Calculated properties

rhenium sulfide selenide (ReSeS) (F4̄3m), start: r²SCAN; G₀W₀@r²SCAN; smallest direct quasiparticle gap from G0W0 on top of r2SCAN 1.74 eV; G₀W₀/r²SCAN gap difference Eg(direct) − Eg(fundamental) 0.64 eV; vs experiment: ReSeS (alloy, P-1): optical gap 1.39 eV (exciton peak in optical absorption)
CaRh₂O₄ (P2/m); G₀W₀@r²SCAN; smallest direct quasiparticle gap from G0W0 on top of r2SCAN 2.76 eV; G₀W₀/r²SCAN gap difference Eg(direct) − Eg(fundamental) 0.13 eV